Simulation summary

Within GGA-PBE, Sb7As (space group R3m) is found to have a stiffness matrix element C44 of 25.14 GPa, an isotropic Poisson ratio (VRH) of 0.245, an aggregate compressional wave velocity V_P of 3.171 km s⁻¹, a polycrystalline shear wave velocity of 1.843 km s⁻¹ and a θ_D from the mean sound velocity of 193.9 K.
NbP (space group I4₁md) was studied in MACE-MPA-0 (machine-learned potential), where its stiffness matrix element C44 equals 97.80 GPa, its isotropic Poisson ratio (VRH) equals 0.271, its aggregate compressional wave velocity V_P equals 7.242 km s⁻¹, its polycrystalline shear wave velocity equals 4.058 km s⁻¹ and its θ_D from the mean sound velocity equals 538.8 K. Experimentally, it has a C44 of 109 GPa (tetragonal non-centrosymmetric, single crystal, 77 K, ultrasound pulse-echo).
simple cubic Bi (space group Pm-3m) was studied in GGA-PBE, where its stiffness matrix element C44 equals 5.40 GPa and its isotropic Poisson ratio (VRH) equals 0.337. As measured, Bi (α-As type, R-3m) has a Poisson's ratio of 0.33.
ordered Sn₀.₁₂₅Si₀.₈₇₅ (space group P-4m2) was studied in PET-OMat-S (machine-learned potential), where its stiffness matrix element C44 equals 59.81 GPa, its isotropic Poisson ratio (VRH) equals 0.235, its hardness (Vickers, empirical estimate) equals 7.487 GPa, its aggregate compressional wave velocity V_P equals 6.944 km s⁻¹, its polycrystalline shear wave velocity equals 4.088 km s⁻¹ and its θ_D from the mean sound velocity equals 480.9 K.
ZrMn₄Al₈ (space group I4/mmm) was studied in MACE-MPA-0 (machine-learned potential), where its stiffness matrix element C44 equals 62.82 GPa.
Within PET-OMAD-S (machine-learned potential), Sr₂BN₂I (space group R-3m) is found to have a stiffness matrix element C44 of 4.38 GPa, an isotropic Poisson ratio (VRH) of 0.375, an aggregate compressional wave velocity V_P of 3.767 km s⁻¹, a polycrystalline shear wave velocity of 1.684 km s⁻¹ and a θ_D from the mean sound velocity of 199.9 K.
WAs (space group I4₁md) was studied in MACE-MPA-0 (machine-learned potential), where its stiffness matrix element C44 equals 77.37 GPa.
Within PET-MAD-S 1.6 (machine-learned potential), BaSrF₂Cl₂ (space group R-3m) is found to have a stiffness matrix element C44 of 11.59 GPa.
In₂GaSb₃ (space group P3m1) was studied in GGA-PBEsol, where its stiffness matrix element C44 equals 19.76 GPa, its isotropic Poisson ratio (VRH) equals 0.290, its hardness (Vickers, empirical estimate) equals 3.308 GPa, its aggregate compressional wave velocity V_P equals 3.623 km s⁻¹, its polycrystalline shear wave velocity equals 1.971 km s⁻¹ and its θ_D from the mean sound velocity equals 204.9 K.
Within PET-OMat-S (machine-learned potential), InBSb₂ (space group P3m1) is found to have a stiffness matrix element C44 of 17.65 GPa.
Within PET-OMat-S (machine-learned potential), ordered K₀.₅Rb₀.₅H (space group P4/mmm) is found to have a stiffness matrix element C44 of 1.95 GPa, an isotropic Poisson ratio (VRH) of 0.267, an aggregate compressional wave velocity V_P of 3.211 km s⁻¹, a polycrystalline shear wave velocity of 1.812 km s⁻¹ and a θ_D from the mean sound velocity of 214.5 K.
Within PET-MAD-S 1.6 (machine-learned potential), CdCu₃S₄ (space group P3m1) is found to have a stiffness matrix element C44 of 13.18 GPa.
InN was studied in GFN1-xTB (tight binding), where its stiffness matrix element C44 equals 22.84 GPa, its isotropic Poisson ratio (VRH) equals 0.335, its hardness (Vickers, empirical estimate) equals 4.311 GPa, its aggregate compressional wave velocity V_P equals 4.325 km s⁻¹, its polycrystalline shear wave velocity equals 2.156 km s⁻¹ and its θ_D from the mean sound velocity equals 277.9 K. When InN (P63mc) is measured, the Knoop hardness is 1140 kgf/mm² (wurtzite) and the Debye temperature is 660 K (298 K). When InN (P63mc) is measured, the C44 is 55 GPa (film, grazing-incidence inelastic x-ray scattering).
LiIn (space group Pm-3m) (lattice parameters set to RhIn values) was studied in GGA-PBE, where its stiffness matrix element C44 equals 53.71 GPa, its isotropic Poisson ratio (VRH) equals 0.278, its aggregate compressional wave velocity V_P equals 4.173 km s⁻¹, its polycrystalline shear wave velocity equals 2.314 km s⁻¹ and its θ_D from the mean sound velocity equals 298.5 K.
Within EAM (force field), Fe₂CoNi₂ (space group I4mm) (remark: doubtful: it relaxed to a cell whose proportions differ from the given one's by over 8%) is found to have a stiffness matrix element C44 of 112.5 GPa and an isotropic Poisson ratio (VRH) of 0.366.
ScYN₂ (space group P4/mmm) was studied in DFT-LDA, where its stiffness matrix element C44 equals 145.2 GPa, its isotropic Poisson ratio (VRH) equals 0.199, its aggregate compressional wave velocity V_P equals 8.584 km s⁻¹, its polycrystalline shear wave velocity equals 5.264 km s⁻¹ and its θ_D from the mean sound velocity equals 743.7 K.
W₂TaN₃ (space group P-6m2) was studied in SevenNet-0 (machine-learned potential), where its stiffness matrix element C44 equals 48.29 GPa, its isotropic Poisson ratio (VRH) equals 0.383, its aggregate compressional wave velocity V_P equals 5.646 km s⁻¹, its polycrystalline shear wave velocity equals 2.462 km s⁻¹ and its θ_D from the mean sound velocity equals 377.4 K.
Within MACE-MPA-0 (machine-learned potential), MgSiN₂ (space group R3m) (lattice parameters set to MgGeN₂ values) is found to have a stiffness matrix element C44 of 52.18 GPa, an isotropic Poisson ratio (VRH) of 0.260, an aggregate compressional wave velocity V_P of 7.506 km s⁻¹, a polycrystalline shear wave velocity of 4.272 km s⁻¹ and a θ_D from the mean sound velocity of 609.0 K. In the lab, unstrained MgSiN2 (Pna21) shows a Poisson's ratio of 0.246 (powder), a longitudinal speed of sound of 10.33 km/s (polycrystal), a transverse speed of sound of 5.99 km/s (polycrystal) and a Debye temperature of 900 K (polycrystal, from elastic constants).
Within MACE-MPA-0 (machine-learned potential), NbP₂ (space group I4/mmm) (lattice parameters set to NbAs₂ values) is found to have a stiffness matrix element C44 of 42.61 GPa, an isotropic Poisson ratio (VRH) of 0.148, an aggregate compressional wave velocity V_P of 5.407 km s⁻¹, a polycrystalline shear wave velocity of 3.475 km s⁻¹ and a θ_D from the mean sound velocity of 442.4 K.
YScInN3 (space group P3m1) was studied in MACE-MPA-0 (machine-learned potential), where its stiffness matrix element C44 equals 86.28 GPa, its isotropic Poisson ratio (VRH) equals 0.243, its aggregate compressional wave velocity V_P equals 6.856 km s⁻¹, its polycrystalline shear wave velocity equals 3.994 km s⁻¹ and its θ_D from the mean sound velocity equals 560.2 K.
Within PET-MAD-S 1.6 (machine-learned potential), ZnSiN₂ (space group R3m) is found to have a stiffness matrix element C44 of 81.85 GPa.
Within GGA-PBEsol, MnFe3 (space group Pm-3m) (remark: doubtful) is found to have a stiffness matrix element C44 of 250.8 GPa, an isotropic Poisson ratio (VRH) of 0.272, an aggregate compressional wave velocity V_P of 7.681 km s⁻¹, a polycrystalline shear wave velocity of 4.301 km s⁻¹ and a θ_D from the mean sound velocity of 662.3 K.
Ba2ZnH6 (space group I4/mmm) was studied in PET-MAD-S 1.6 (machine-learned potential), where its stiffness matrix element C44 equals 37.53 GPa, its isotropic Poisson ratio (VRH) equals 0.181, its aggregate compressional wave velocity V_P equals 4.050 km s⁻¹, its polycrystalline shear wave velocity equals 2.528 km s⁻¹ and its θ_D from the mean sound velocity equals 347.8 K.
Within GGA-PBEsol, Na2InGa (space group F-43m) is found to have a stiffness matrix element C44 of 18.32 GPa, an isotropic Poisson ratio (VRH) of 0.288, an aggregate compressional wave velocity V_P of 3.257 km s⁻¹, a polycrystalline shear wave velocity of 1.776 km s⁻¹ and a θ_D from the mean sound velocity of 209.9 K.